According to r2SCAN, from the elastic constants, NiThPN (P4/nmm, No. 129) has a longitudinal sound speed of a polycrystal of 4.68 km/s, a shear sound speed of a polycrystal of 2.53 km/s and a Debye temperature from the elastic constants of 323 K.
Experiment gives SrCrO4 (P21/c) a volume of 14.26 Å³/atom (diffraction). According to GGA-PBE, SrCrO$_4$ (strontium chromate) (I4$_1$/amd, No. 141) has a volume of 16.0 Å³/atom.
According to r²SCAN, ZnRh$_2$Er (Fm$\bar{3}$m, No. 225) (remark: 4f levels left out) has a computed band gap of 0.00 eV.
At the GGA-PBE level, Zr8Fe3Sb (P422) shows a volume of 20.0 Å³/atom.
According to r2SCAN+rVV10, In$_3$Pd$_2$K (R$\bar{3}$m, No. 166) has a magnetic moment of 0.00 μB/atom.
According to r2SCAN linear response, mean field, BaMnBeAs2 (I-4m2) has a mean-field Néel temperature by linear response of 753 K.
According to r²SCAN, AlNi$_3$Mg$_2$O$_8$ (R3m, No. 160) has a magnetic moment of 0.21 μB/atom.
At the r2SCAN+rVV10 level, Cs2WO4 (C2) shows a density of 5.34 g/cm³ and a cohesive energy of 5.44 eV/atom.
At the r2SCAN+U+rVV10 level, Fe3(HPO4)2(OH)5·2H2O (Cm) shows a computed least direct gap of 2.54 eV.
At the r2SCAN+U level, VTiCs2Br6 (P-3m1, no. 164) (remark: the magnetic order is undecided) shows a largest atomic moment of 2.58 μB, a magnetisation of 0.00 T and a lead of parallel spins over the best other order of 0.0 meV per magnetic atom.
According to r²SCAN, Co$_3$KSe$_6$ (Cm, No. 8) has a density of 4.69 g/cm³, a cohesive energy of 3.52 eV/atom and a states at Fermi level of 0.477 per eV per atom.
At the r²SCAN level, Au$_2$RuHf$_2$ (I4/mmm, No. 139) shows a largest atomic moment of 0.60 μB, a magnetisation of 0.04 T, a size of the spin polarisation at Fermi level of 18 % and a lead of parallel spins over the best other order of 3 meV per magnetic atom.
At the r²SCAN level, AlYbLaO$_4$ (I4mm, No. 107) shows a magnetic moment of 0.00 μB/atom.
According to r2SCAN+rVV10, TlCs$_3$Br$_4$ (I4$_1$/amd, No. 141) has a volume of 36.6 Å³/atom.
At the r²SCAN level, AgKO (Cmc2$_1$, No. 36) shows a formation energy of -0.82 eV/atom.
According to r²SCAN, TlPd$_2$Gd$_2$ (P4/mbm, No. 127) has a density of 10.73 g/cm³, a cohesive energy of 4.45 eV/atom and a states at Fermi level of 0.53 per eV per atom.